Calculated properties

ZrCuAl2 (R-3m) was studied in the learned potential PET-MAD, at its own relaxed structure and not DFT's, where its MLIP-relaxed volume equals 15.85 Å^3/atom, its formation energy from a machine learning potential at its own optimized geometries equals -0.520 eV/atom and its MLIP energy above competing phases (MLIP-relaxed structures) equals -5 meV atom⁻¹.
Within the learned potential PET-MAD, at its own relaxed structure and not DFT's, Sn2AsS (P4/nmm) is found to have a MLIP-relaxed volume of 24.39 Å^3/atom, a formation energy from a machine learning potential at its own optimized geometries of -0.217 eV/atom and a MLIP energy above competing phases (MLIP-relaxed structures) of 51 meV atom⁻¹.
Np2Se3S2 (P42/mcm) was studied in the learned potential PET-OMATPES, at its own relaxed structure and not DFT's, where its MLIP-relaxed volume equals 22.23 Å^3/atom, its formation energy from a machine learning potential at its own optimized geometries equals -1.486 eV/atom and its MLIP energy above competing phases (MLIP-relaxed structures) equals 49 meV atom⁻¹.
Within the learned potential PET-MAD, at its own relaxed structure and not DFT's, BaCu3 (R-3) is found to have a MLIP-relaxed volume of 22.93 Å^3/atom, a formation energy from a machine learning potential at its own optimized geometries of 0.065 eV/atom and a MLIP energy above competing phases (MLIP-relaxed structures) of 103 meV atom⁻¹.
ZrBeZn (Immm) was studied in the learned potential PET-MAD, at its own relaxed structure and not DFT's, where its MLIP-relaxed volume equals 15.27 Å^3/atom, its formation energy from a machine learning potential at its own optimized geometries equals -0.287 eV/atom and its MLIP energy above competing phases (MLIP-relaxed structures) equals 25 meV atom⁻¹.
Within the learned potential PET-OMATPES, at its own relaxed structure and not DFT's, Ni2Si9C8 (I-4m2) is found to have a MLIP-relaxed volume of 10.42 Å^3/atom, a formation energy from a machine learning potential at its own optimized geometries of -0.187 eV/atom and a MLIP energy above competing phases (MLIP-relaxed structures) of 154 meV atom⁻¹.
Within the learned potential PET-MAD, at its own relaxed structure and not DFT's, CuH2F4 (P21/c) is found to have a MLIP-relaxed volume of 10.53 Å^3/atom, a formation energy from a machine learning potential at its own optimized geometries of -1.620 eV/atom and a MLIP energy above competing phases (MLIP-relaxed structures) of 53 meV atom⁻¹.
Ba2CuO2F2 (I4/mmm) was studied in the learned potential PET-MAD, at its own relaxed structure and not DFT's, where its MLIP-relaxed volume equals 15.98 Å^3/atom, its formation energy from a machine learning potential at its own optimized geometries equals -2.865 eV/atom and its MLIP energy above competing phases (MLIP-relaxed structures) equals 9 meV atom⁻¹.
LiBeN (Pna21) was studied in the learned potential PET-MAD, at its own relaxed structure and not DFT's, where its MLIP-relaxed volume equals 7.45 Å^3/atom, its formation energy from a machine learning potential at its own optimized geometries equals -0.855 eV/atom and its MLIP energy above competing phases (MLIP-relaxed structures) equals 148 meV atom⁻¹. When LiBeN (P21/c) is measured, the volume is 8.58 Å³/atom (diffraction).
Within the learned potential PET-OMATPES, at its own relaxed structure and not DFT's, Mn2PtBe2 (I4/mmm) is found to have a MLIP-relaxed volume of 10.36 Å^3/atom, a formation energy from a machine learning potential at its own optimized geometries of -0.280 eV/atom and a MLIP energy above competing phases (MLIP-relaxed structures) of 213 meV atom⁻¹.
Within the learned potential PET-OMATPES, at its own relaxed structure and not DFT's, PdZrF6 (R-3) is found to have a MLIP-relaxed volume of 14.90 Å^3/atom, a formation energy from a machine learning potential at its own optimized geometries of -3.005 eV/atom and a MLIP energy above competing phases (MLIP-relaxed structures) of 53 meV atom⁻¹.
Within the learned potential PET-OMATPES, at its own relaxed structure and not DFT's, K2Na2Lu3FeO8 (C2/m) is found to have a MLIP-relaxed volume of 13.37 Å^3/atom, a formation energy from a machine learning potential at its own optimized geometries of -2.751 eV/atom and a MLIP energy above competing phases (MLIP-relaxed structures) of 51 meV atom⁻¹.
Within the learned potential PET-MAD, at its own relaxed structure and not DFT's, Na2PdP (P63/mmc) is found to have a MLIP-relaxed volume of 18.70 Å^3/atom, a formation energy from a machine learning potential at its own optimized geometries of -0.470 eV/atom and a MLIP energy above competing phases (MLIP-relaxed structures) of 56 meV atom⁻¹.
Co3Ga2Ge2 (Pn-3m) was studied in the learned potential PET-OMATPES, at its own relaxed structure and not DFT's, where its MLIP-relaxed volume equals 13.09 Å^3/atom, its formation energy from a machine learning potential at its own optimized geometries equals -0.036 eV/atom and its MLIP energy above competing phases (MLIP-relaxed structures) equals 125 meV atom⁻¹.
Within the learned potential PET-OMATPES, at its own relaxed structure and not DFT's, SrV2F6 (P-31m) is found to have a MLIP-relaxed volume of 14.82 Å^3/atom, a formation energy from a machine learning potential at its own optimized geometries of -3.414 eV/atom and a MLIP energy above competing phases (MLIP-relaxed structures) of 24 meV atom⁻¹.
Within the learned potential PET-MAD, at its own relaxed structure and not DFT's, Li2Ga2Si3O10 (P1) is found to have a MLIP-relaxed volume of 19.78 Å^3/atom, a formation energy from a machine learning potential at its own optimized geometries of -2.502 eV/atom and a MLIP energy above competing phases (MLIP-relaxed structures) of 174 meV atom⁻¹.
KCrHF2 (P4/mbm) was studied in the learned potential PET-OMATPES, at its own relaxed structure and not DFT's, where its MLIP-relaxed volume equals 13.36 Å^3/atom, its formation energy from a machine learning potential at its own optimized geometries equals -2.039 eV/atom and its MLIP energy above competing phases (MLIP-relaxed structures) equals 108 meV atom⁻¹.
Within the learned potential PET-MAD, at its own relaxed structure and not DFT's, SrTi2O4 (Cmcm) is found to have a MLIP-relaxed volume of 11.38 Å^3/atom, a formation energy from a machine learning potential at its own optimized geometries of -3.198 eV/atom and a MLIP energy above competing phases (MLIP-relaxed structures) of 93 meV atom⁻¹.
Within the learned potential PET-MAD, at its own relaxed structure and not DFT's, YIr4Al4 (P4/nmm) is found to have a MLIP-relaxed volume of 15.94 Å^3/atom, a formation energy from a machine learning potential at its own optimized geometries of -0.998 eV/atom and a MLIP energy above competing phases (MLIP-relaxed structures) of 39 meV atom⁻¹.
Within the learned potential PET-OMATPES, at its own relaxed structure and not DFT's, Tl3Fe3Ga2O11 (P321) is found to have a MLIP-relaxed volume of 14.47 Å^3/atom, a formation energy from a machine learning potential at its own optimized geometries of -1.286 eV/atom and a MLIP energy above competing phases (MLIP-relaxed structures) of 112 meV atom⁻¹.
U5SiAs3 (P63/mcm) was studied in the learned potential PET-OMATPES, at its own relaxed structure and not DFT's, where its MLIP-relaxed volume equals 22.44 Å^3/atom, its formation energy from a machine learning potential at its own optimized geometries equals -0.732 eV/atom and its MLIP energy above competing phases (MLIP-relaxed structures) equals 155 meV atom⁻¹.
LaBiMg2O6 (C2/m) was studied in the learned potential PET-MAD, at its own relaxed structure and not DFT's, where its MLIP-relaxed volume equals 14.39 Å^3/atom, its formation energy from a machine learning potential at its own optimized geometries equals -2.404 eV/atom and its MLIP energy above competing phases (MLIP-relaxed structures) equals 95 meV atom⁻¹.
PtThCl (P-3m1) was studied in the learned potential PET-MAD, at its own relaxed structure and not DFT's, where its MLIP-relaxed volume equals 27.55 Å^3/atom, its formation energy from a machine learning potential at its own optimized geometries equals -1.741 eV/atom and its MLIP energy above competing phases (MLIP-relaxed structures) equals 117 meV atom⁻¹.
Within the learned potential PET-OMATPES, at its own relaxed structure and not DFT's, Hg4V3F13 (R-3m) is found to have a MLIP-relaxed volume of 37.93 Å^3/atom, a formation energy from a machine learning potential at its own optimized geometries of -2.364 eV/atom and a MLIP energy above competing phases (MLIP-relaxed structures) of 123 meV atom⁻¹.
Within the learned potential PET-OMATPES, at its own relaxed structure and not DFT's, KBa2CrTe5 (Amm2) is found to have a MLIP-relaxed volume of 34.75 Å^3/atom, a formation energy from a machine learning potential at its own optimized geometries of -1.346 eV/atom and a MLIP energy above competing phases (MLIP-relaxed structures) of 47 meV atom⁻¹.
PdPtAg2Cd4 (P4/mmm) was studied in the learned potential PET-MAD, at its own relaxed structure and not DFT's, where its MLIP-relaxed volume equals 17.77 Å^3/atom, its formation energy from a machine learning potential at its own optimized geometries equals -0.256 eV/atom and its MLIP energy above competing phases (MLIP-relaxed structures) equals 23 meV atom⁻¹.
Within the learned potential PET-OMATPES, at its own relaxed structure and not DFT's, Lu2CoRuO6 (P21/m) is found to have a MLIP-relaxed volume of 10.47 Å^3/atom, a formation energy from a machine learning potential at its own optimized geometries of -2.583 eV/atom and a MLIP energy above competing phases (MLIP-relaxed structures) of 38 meV atom⁻¹.
RuReO4 (C2/m) was studied in the learned potential PET-MAD, at its own relaxed structure and not DFT's, where its MLIP-relaxed volume equals 10.61 Å^3/atom, its formation energy from a machine learning potential at its own optimized geometries equals -1.443 eV/atom and its MLIP energy above competing phases (MLIP-relaxed structures) equals 25 meV atom⁻¹.
CuZnTi2O6 (Pc) was studied in the learned potential PET-MAD, at its own relaxed structure and not DFT's, where its MLIP-relaxed volume equals 10.20 Å^3/atom, its formation energy from a machine learning potential at its own optimized geometries equals -2.421 eV/atom and its MLIP energy above competing phases (MLIP-relaxed structures) equals 72 meV atom⁻¹.
RhPt8Pb (I4/mmm) was studied in the learned potential PET-MAD, at its own relaxed structure and not DFT's, where its MLIP-relaxed volume equals 15.94 Å^3/atom, its formation energy from a machine learning potential at its own optimized geometries equals -0.037 eV/atom and its MLIP energy above competing phases (MLIP-relaxed structures) equals 50 meV atom⁻¹.
Mn2CrOsO6 (R3) was studied in the learned potential PET-OMATPES, at its own relaxed structure and not DFT's, where its MLIP-relaxed volume equals 10.87 Å^3/atom, its formation energy from a machine learning potential at its own optimized geometries equals -1.816 eV/atom and its MLIP energy above competing phases (MLIP-relaxed structures) equals 85 meV atom⁻¹.
Within the learned potential PET-OMATPES, at its own relaxed structure and not DFT's, MgNiH4 (I4/mcm) is found to have a MLIP-relaxed volume of 7.60 Å^3/atom, a formation energy from a machine learning potential at its own optimized geometries of -0.003 eV/atom and a MLIP energy above competing phases (MLIP-relaxed structures) of 174 meV atom⁻¹.